Computed values

- Ca2Ni3RhAs4 (No. 115): r2SCAN net magnetization 0.00 μB/atom
- HfTaAu (No. 129): r2SCAN V/N 18.8 Å³/atom
- Al2AsSe4 (No. 126): r2SCAN+rVV10 average electron effective mass 0.68 mₑ
- CrNb2O6 (C2/m): r2SCAN+U shifted to the HSE06 gap n (λ = 589 nm, E at 15° to c) 2.20, refractive index nb at 589 nm 2.36, index of refraction at 589 nm along a principal axis tilted 40° from a 2.88
- Rb2U2VS6 (No. 12): HSE06 computed direct band gap 1.88 eV
- Pr2Ni2In (No. 127): r2SCAN imaginary part of the dielectric constant due to interband transitions at 3 eV 13, imaginary part of the dielectric constant due to interband transitions at 5 eV 6.6
- Y2Ti2O7 (No. 4): r2SCAN shifted to the HSE06 gap long-wavelength index of refraction 2.14, ion-clamped dielectric constant 4.57, real refractive index (589 nm) 2.19, optical anisotropy Δn in the long-wavelength limit 0.061, birefringence at a wavelength of 589 nm 0.066, constringence 29; vs experiment: Y2Ti2O7 (Fd-3m): refractive index 2.34 (quoted bulk value)
- Pd14PtIn (No. 38): r2SCAN orbital-resolved DOS at EF for Pd 4d (eV⁻¹ per Pd atom) 1.27, orbital-resolved DOS at EF for Pt 5d (eV⁻¹ per Pt atom) 1.32, orbital-resolved DOS at EF for In 5s (eV⁻¹ per In atom) 0.10, orbital-resolved DOS at EF for In 5p (eV⁻¹ per In atom) 0.16
- Gd(CO3)F (No. 189): r2SCAN effective density of states for holes at T = 300 K 4.4e+20 cm⁻³, energy separation to the next valence band of the same spin 0.00 eV, depth of the opposite-spin valence-band top below the VBM 0.07 eV
- HfIn3 (No. 139): r2SCAN ρλ along the worst axis 19.3 ×10⁻¹⁶ Ω m²
- Rb2TiVS4 (No. 70): HSE06 computed direct band gap 1.82 eV
- Ba2Si (No. 62): HSE06 computed energy gap 0.30 eV
- Hf3Te4S2 (No. 156): r2SCAN+rVV10 bulk modulus B 31 GPa
- AuSb4 (No. 14): r2SCAN+rVV10 imaginary part of the dielectric constant due to interband transitions at 0.5 eV 45, imaginary part of the dielectric constant due to interband transitions at 0.75 eV 41, imaginary part of the dielectric constant due to interband transitions at 1 eV 38, imaginary part of the dielectric constant due to interband transitions at 1.25 eV 32, imaginary part of the dielectric constant due to interband transitions at 1.5 eV 27, imaginary part of the dielectric constant due to interband transitions at 2 eV 25
- CsNiPdF5 (No. 74): HSE06 computed direct band gap 2.98 eV
- Sc4NIBr4 (No. 12): r2SCAN+rVV10 orbital-resolved DOS at EF for Sc 3d (eV⁻¹ per Sc atom) 0.23, orbital-resolved DOS at EF for N 2p (eV⁻¹ per N atom) 0.008, orbital-resolved DOS at EF for I 5p (eV⁻¹ per I atom) 0.013, orbital-resolved DOS at EF for Br 4p (eV⁻¹ per Br atom) 0.007
- ZnTiF6 (No. 148): r2SCAN+SOC r2SCAN-calculated gap including spin-orbit effects 4.62 eV
- AgNO2 (Imm2): r2SCAN+rVV10 (remark: elastically unstable) single-crystal elastic constant C44 15.8 GPa, single-crystal elastic constant C55 -1.5 GPa, single-crystal elastic constant C66 -2.2 GPa
- SrSe (P63/mmc): r2SCAN+rVV10 valence-band hole effective mass within the ab plane 0.73 mₑ, hole eff. mass (c direction) 0.91 mₑ
- La4SnSe2S (Imma): r2SCAN+rVV10 CIE 1976 lightness 63, a* coordinate in CIELAB color space 0.00, CIE b* 5, chroma (C*ab) 5
- InTiIrO6 (No. 102): r2SCAN electron mass m* in the basal (ab) plane 2.2 mₑ, electron effective mass along [001] 3.2 mₑ
- TlBH4 (Imm2): r2SCAN+SOC spin-orbit-induced spin splitting in the valence band 0.00 meV, spin splitting of the conduction band 380 meV
- CaZrCl6 (C2/m): r2SCAN+rVV10 shifted to the HSE06 gap refractive index nb at 589 nm 1.85, n (λ = 589 nm, E at 30° to c) 1.89, index of refraction at 589 nm along a principal axis tilted 14° from a 1.89
- C2H6SeSCl2 (No. 4): r2SCAN+SOC spin-orbit-induced spin splitting in the valence band 9 meV, spin splitting of the conduction band 110 meV